scandium yttrium aluminum oxide (ScYAl2O6) (space group R32), at 4.5 GPa by GGA-PBEsol => atomic volume 10 Å3/atom
CsKBrI (space group P4mm) by GGA-PBEsol => atomic volume 47 Å3/atom
Na2HfMoO6 (space group R3), +1.5% uniaxial strain along [1-100] by GGA-PBEsol => atomic volume 12 Å3/atom
Ni-In-Bi compound Ni2InBi (space group Pmn21), +2.4% uniaxial strain along [010] by GGA-PBEsol => atomic volume 17 Å3/atom
magnesium indium aluminum oxide (MgInAlO4) (space group Imma) by GGA-PBEsol => atomic volume 11 Å3/atom
Lu2MoN2O2 (space group P-6m2) by MACE-MPA-0 (machine-learned potential) => atomic volume 14 Å3/atom
Pt3S2Se4 (space group P-3m1), +0.75% uniaxial strain along [11-20] by PBE+D3(BJ) => atomic volume 19 Å3/atom
MgZn4O5 (space group P3m1), +0.5% biaxial strain in the (0001) plane by MACE-MPA-0 (machine-learned potential) => atomic volume 12 Å3/atom
stannite-type AZTS by GGA-PBEsol => atomic volume 22 Å3/atom
titanium niobium vanadium oxide (Ti2NbVO8) (space group Immm), -1.6% biaxial strain in the (010) plane by GGA-PBEsol => atomic volume 10 Å3/atom
wurtzite carborundum, +1.6% biaxial strain in the (10-10) plane by Tersoff (force field) => atomic volume 10 Å3/atom [experiment: unstrained SiC (P63mc): volume 10.34 Å³/atom (diffraction)]
magnesium zinc selenide (MgZn2Se3) (space group Immm) by PBE+D3 => atomic volume 20 Å3/atom
D022 vanadium trialuminide by GGA-PBE => atomic volume 15 Å3/atom
indium gallium aluminum nitride (In2GaAl2N5) (space group R3m), +2.4% biaxial strain in the (0001) plane by GGA-PBEsol => atomic volume 13 Å3/atom
magnesium titanium hafnium oxide (Mg2TiHfO6) (space group R3) by LAK => atomic volume 11 Å3/atom
ordered Sc0.5In0.5N (space group P4/nmm) by GGA-PBE => atomic volume 12 Å3/atom
zirconium niobium silicide (ZrNbSi2) (space group Pmc21) by PET-OMat-S (machine-learned potential) => atomic volume 17 Å3/atom
calcium cobalt antimonide (Ca3Co3Sb4) (space group I-42d) by GGA-PBE => atomic volume 22 Å3/atom
CuSiP2 (space group I-42d) by PET-OMat-S (machine-learned potential) => atomic volume 18 Å3/atom
chromium(III) nitride (space group I4/mmm), +1% uniaxial strain along [001] by SevenNet-l3i5 (machine-learned potential) => atomic volume 9 Å3/atom [experiment: unstrained CrN (Fm-3m): volume 8.92 Å³/atom (diffraction)]
ordered Hf0.5Ti0.5O2 (space group I-4m2), +1% biaxial strain in the (001) plane by LDA+U => atomic volume 13 Å3/atom
lead mercury telluride (PbHgTe2) (space group P3m1) by LDA => atomic volume 38 Å3/atom
titanium disulphide (space group P-3m1), -3% biaxial strain in the (0001) plane by LDA => atomic volume 17 Å3/atom [experiment: unstrained TiS2 (P-3m1): volume 18.96 Å³/atom (diffraction)]
fluorite-type nickel disilicide, at 3 GPa by GFN1-xTB (tight binding) => atomic volume 15 Å3/atom [experiment: NiSi2 (Fm-3m) at ambient pressure: volume 13.17 Å³/atom (diffraction)]